Calculated properties

| Formula | Symmetry | System | Method | Remark | Result | expt. |
|---|---|---|---|---|---|---|
| bcc strontium | - | - | PBEsol | - | electronic DOS in a window of about ±0.2 eV centered on the Fermi energy 1.140 states/eV per atom; avg. Fermi velocity vF 2.862 10⁵ m/s; modulus of rigidity (Hill average) 7.05 GPa; Hill-averaged Young's modulus 17.86 GPa; ΔE vs. FCC 9.84 meV atom⁻¹; Hill-averaged Poisson ratio 0.266 | Sr (fcc, Fm-3m): shear modulus = 6.08 GPa (298 K, annealed), Young's modulus = 16 GPa, Poisson's ratio = 0.28 (polycrystal) |
| trigonal Al2 O6 Sc1 Y1 | P-3m1 | +0.8% biaxial strain parallel to (11-20) | LDA | - | electron effective mass m* 0.43 m₀ | - |
| hexagonal N2 Sc1 Ta1 | P63/mmc | shear strain of +1.5% between the [11-20] and [0001] directions | WC | - | calculated band gap 0.00 eV | - |
| trigonal Mn2 Na4 O12 Ti3 | P-3 | - | r2SCAN | - | total magnetic moment per atom 0.00 μB/atom | - |
| tetragonal ordered PbZr0.5Ti0.5O3 | P4/mmm | same cell size and shape as Ba2ZrTiO6 | PBE | - | calculated band gap 1.56 eV | - |
| YScInN3 | P3m1 | - | GW (G0W0 from LDA) | - | calculated Eg^dir 3.054 eV | - |
| β-tridymite silica | - | +0.8% biaxial strain parallel to (10-10) | BKS (force field) | - | E_strained − E_unstrained 1.650 meV atom⁻¹; mean in-plane stress σ∥ (positive = tensile) 1.945 GPa | - |
| tetragonal Ge4 In1 Pd1 Y2 | P4/mmm | - | PET-OMAD-S (machine-learned potential) | - | minimum optical phonon frequency ω_min at the Γ point (imaginary modes negative) 28.79 cm^-1 | - |
| YGaAl2N4 | P3m1 | -1% uniaxial strain along [0001] | HSEsol | - | calculated Eg^dir 3.535 eV | - |
| CrB-type CaSi | Cmcm | - | PBE+D3(BJ) | - | atomic volume 22.8 Å³/atom | volume = 24.22 Å³/atom (diffraction) |
| Mg7SiN6 | Ibam | +0.8% biaxial strain in the (001) plane | MACE-MPA-0+D3(BJ) (machine-learned potential) | - | atomic volume 11.2 Å³/atom | - |
| Ni3S2 | R32 | +3% biaxial strain in the (0001) plane | rev-vdW-DF2 | - | atomic volume 13.8 Å³/atom | unstrained Ni3S2 (R32): volume = 13.50 Å³/atom (diffraction) |
| trigonal Pt1 Se1 Te1 | P3m1 | - | r2SCAN+rVV10 | - | K0 58 GPa | - |
| tetragonal As1 In2 N1 | P-4m2 | - | PBEsol | - | electronic DOS in a window of about ±0.2 eV centered on the Fermi energy 0.159 states/eV per atom; avg. Fermi velocity vF 2.939 10⁵ m/s; modulus of rigidity (Hill average) 26.16 GPa; Hill-averaged Young's modulus 71.00 GPa; stiffness matrix element C11 117.2 GPa; stiffness matrix element C12 64.42 GPa | - |
| TaW3S8 | Cm | +1% biaxial strain in the (100) plane | LDA | - | atomic volume 17.2 Å³/atom | - |
| Ca3LaGe8 | P-4m2 | +1% biaxial strain in the (100) plane | PET-OMAD-S (machine-learned potential) | - | atomic volume 23.1 Å³/atom | - |
| tetragonal Hf1 N3 Zr2 | I4/mmm | - | rSCAN | - | calculated band gap 0.00 eV | - |
| anatase-type zirconia | - | - | PBEsol | without LO-TO splitting | top zone-centre optical mode 616 cm^-1 | ZrO2 (monoclinic, P21/c): highest zone-centre phonon = 753 cm⁻¹ (powder, Raman spectroscopy) |
| hexagonal iron monophosphide (FeP) | P63/mmc | - | PBEsol | - | crystal density 6.247 g/cc; mean distance to the closest neighbouring atom 2.262 Å; lattice parameter along the a axis 3.271 Å; unit-cell edge length c 4.979 Å; mean P-site bond distance (CN = 6) 2.262 Å | FeP (orthorhombic, Pnma): density = 6.07 g/cm³ |
| cubic erbium (Er) | Fm-3m | ε_[001] = +1.6%, uniaxial | MACE-MPA-0 (machine-learned potential) | - | E_strained − E_unstrained 1.078 meV atom⁻¹; uniaxial stress (tension positive) 0.709 GPa | - |
| 2H-CuGaO2 | P63/mmc | +3% biaxial strain in the (0001) plane | PET-OMAD-S+D3(BJ) (machine-learned potential) | without LO-TO splitting | top zone-centre optical mode 751 cm^-1 | unstrained CuGaO2 (rhombohedral delafossite, R-3m): highest zone-centre phonon = 729 cm⁻¹ (Raman spectroscopy) |
| rhombohedral ordered In0.4Ga0.6Sb0.2As0.8 | R3m | - | SevenNet-l3i5+D3(BJ) (machine-learned potential) | - | atomic volume 26.3 Å³/atom | - |
| tetragonal ordered Sc0.5Al0.5N | P4/mmm | - | SCAN | - | calculated band gap 1.12 eV | - |
| hexagonal Co1 In1 Sn2 | P-6m2 | - | LDA | - | atomic volume 21.1 Å³/atom | - |
| rhombohedral manganese titanate (MnTiO3) | R3c | - | PBEsol | not the ground state | atomic volume 10.5 Å³/atom | MnTiO3 (R-3): volume = 10.89 Å³/atom (diffraction) |
| orthorhombic Al1 As3 B1 Ga1 | C2221 | - | MACE-MPA-0 (machine-learned potential) | - | formation energy per atom -0.14 eV atom⁻¹ | - |
| monoclinic Al5 Ca1 Hf1 Sb5 | Cm | +1% biaxial strain parallel to (010) | PBE | - | electronic DOS in a window of about ±0.4 eV centered on the Fermi energy 0.425 states/eV per atom | - |
| rhombohedral ordered Ge0.25Si0.75 | R3m | +4.5% biaxial strain parallel to (0001) | PBE | - | E_strained − E_unstrained 47.90 meV atom⁻¹; mean in-plane stress σ∥ (positive = tensile) 7.371 GPa | - |
| monoclinic Ge1 O2 Pb1 | Cm | at 8 gigapascals | rev-vdW-DF2 | - | lattice parameter along the a axis 4.757 Å; b-axis length 4.668 Å; unit-cell edge length c 10.69 Å; crystal density 8.733 g/cc; mean distance to the closest neighbouring atom 2.012 Å; smallest first-neighbour distance of germanium 1.917 Å | - |
| cubic Si1 V1 | F-43m | - | PBE+D2 | - | electronic DOS in a window of about ±0.4 eV centered on the Fermi energy 1.349 states/eV per atom; degree of spin polarisation around EF 41.29 %; largest single-site spin moment (m_max) 0.572 Bohr magnetons | - |
| monoclinic ordered Sn0.375Si0.625 | Cm | ε_[100] = -2.4%, uniaxial | PET-OMat-S (machine-learned potential) | - | atomic volume 25.2 Å³/atom | - |
| GaAlNAs | P3m1 | -2% biaxial strain in the (0001) plane | PBE | - | atomic volume 16.4 Å³/atom | - |